Calculated properties

Ir2CuAl (Fm-3m) by OFR2 => mean atomic volume 13.1 Å³ per atom
CdSn3TeSSe2 (Amm2), fixed CdZn3TeSSe2 cell by HISS+SOC => calculated bandgap 0.00 eV
ZnAlBO4 (I-4), +0.8% (001) biaxial strain by GGA-PBEsol => softest optical mode frequency at q = 0 (negative if unstable) 177.7 cm⁻¹, mean electronic dielectric constant ε∞ 3.193, n∞ (orientational average) 1.787, optical anisotropy Δn (ne − no) -0.010
C11b Cr2Al, +2% [100] uniaxial strain by GGA-PBEsol => mean atomic volume 12.3 Å³ per atom
intermetallic Cr4Ir3Rh (I4/mmm) by GGA-PBEsol => mean atomic volume 12.7 Å³ per atom
InSnSb (indium tin antimonide) (P3m1), -1.5% [0001] uniaxial strain by LAK (remark: doubtful) => average vF 7.401 10⁵ m/s
intermetallic Ta3In (P4/mmm) by RPA@r2SCAN => E_form 0.01 eV/atom
IrCuIn2 (Pmmm) by GGA-PBEsol (remark: without LO-TO splitting) => highest-frequency Γ mode without LO–TO splitting 207 cm⁻¹
Al3InSb2Bi2 (Fmm2) by GGA-PBEsol => shear sound speed (polycrystalline) 2.016 km/s, Debye temperature from elastic constants 211.2 K
Cd4HgZnS6 (P3m1), on the lattice of Cd4HgZnSe6 by HSE => calculated bandgap 1.36 eV
TiSiC2 (P-4m2), +2% [001] uniaxial strain by mTASK => calculated bandgap 0.68 eV
LaInO3 (P63/mmc), -1.2% biaxial strain in the (0001) plane by r²SCAN => mean atomic volume 15.5 Å³ per atom [experiment: unstrained LaInO3 (Pnma): volume 13.97 Å³/atom (295 K, diffraction)]
intermetallic Ir7Ga (Fm-3m) by PET-OMat-S (machine-learned potential) => G_VRH 164.1 GPa, modulus of elasticity (Hill average) 418.2 GPa, c11 463.9 GPa, c12 231.9 GPa, c44 206.9 GPa, νH 0.275
KBa2BiO5 (potassium barium bismuth oxide) (Immm) by revPBE0 => calculated bandgap 3.70 eV
intermetallic Ta3MoRu4Au4 (Imm2) by MACE-MPA-0 (machine-learned potential) => mean atomic volume 16.3 Å³ per atom
CaS3 (calcium sulfide) (Aea2) by HSE => calculated bandgap 2.04 eV
LaBiAl2O6 (lanthanum bismuth aluminum oxide) (Imm2), -1.5% [100] uniaxial strain by LDA (remark: doubtful: this method may have relaxed the cell to another structure than the given one) => calculated bandgap 2.65 eV
Sc2HfN3 (scandium hafnium nitride) (I4/mmm) by r²SCAN => E_form -2.17 eV/atom
intermetallic Ta2CuAl5 (P4/mmm) by HSE => calculated bandgap 0.00 eV
intermetallic MoRh2Al (P4/mmm) by r²SCAN => mean atomic volume 13.9 Å³ per atom
Ba2ScBiO6 (Fm-3m) by GGA-PBEsol => static εr 32.8
CaSiN2 (I-42d) by HSE => mean atomic volume 12.0 Å³ per atom [experiment: CaSiN2 (Pbca): volume 12.11 Å³/atom (150 K, diffraction)]
intermetallic Ca6AgAuSn4 (I4/mmm) by r²SCAN => softest optical mode frequency at q = 0 (negative if unstable) 36.49 cm⁻¹
ScWN3 (scandium tungsten nitride) (Pmc21) by r²SCAN (remark: without LO-TO splitting) => highest-frequency Γ mode without LO–TO splitting 936 cm⁻¹